According to revPBE, ordered Ge₀.₅Si₀.₅CrTe₃ in R3 (remark: doubtful: it includes the strain energy of another functional's geometry) has a formation energy of -0.19 eV per atom.
At the PET-OMat-S (machine-learned potential) level, HgNi₂Si in P4/mmm (at p = 8 GPa) shows a lowest zone-center optical phonon frequency (negative if imaginary) of 77.54 cm^-1.
In experiments on unstrained Br3CsCu2 (Cmcm), the optical gap is 3.89 eV (powder, photoluminescence excitation peak at room temperature). At the PBE+D3(BJ) level, Br₃CsCu₂ in Cmcm (uniaxially strained by -0.5% along [010]) shows a calculated minimum direct energy gap of 1.463 eV.
According to PW91, CrCsP₂Te₇ in C2 (uniaxially strained by +2% along [100]) has a net magnetic moment μ of 0.27 μ_B/atom.
At the MACE-MPA-0 (machine-learned potential) level, AgBrClLi in P4/mmm shows an atomic volume of 22.2 Å³/atom.
At the PBE+D3 level, IMgNZn in R3m (at p = 16 GPa) shows an atomic volume of 14.6 Å³/atom.
At the PBEsol level, Fe₂Tl in Cmmm (remark: not the ground state) shows a net magnetic moment μ of 0.00 μ_B/atom.
According to PBE+D3(BJ), PtS₂Se₂V in P3̄m1 has a net magnetic moment μ of 0.19 μ_B/atom.
At the MACE-MPA-0 (machine-learned potential) level, cubic O₃SrZr in Pm3̄m shows an energy difference ΔE with respect to the Pnma phase of 55.22 meV atom⁻¹.
At the PBEsol level, cubic N₄Zr₃ (remark: without LO-TO splitting) shows a highest-frequency Γ mode without LO–TO splitting of 651 cm^-1.
At the PBE level, AlGaInP₃ in P3m1 (-1% biaxial strain parallel to (0001)) shows a hole effective mass (harmonic mean over directions) of 0.262 m_e.
According to PET-MAD-S 1.6 (machine-learned potential), C15 HfV2 in Fd-3m (remark: without LO-TO splitting) has a highest-frequency Γ mode without LO–TO splitting of 140 cm^-1.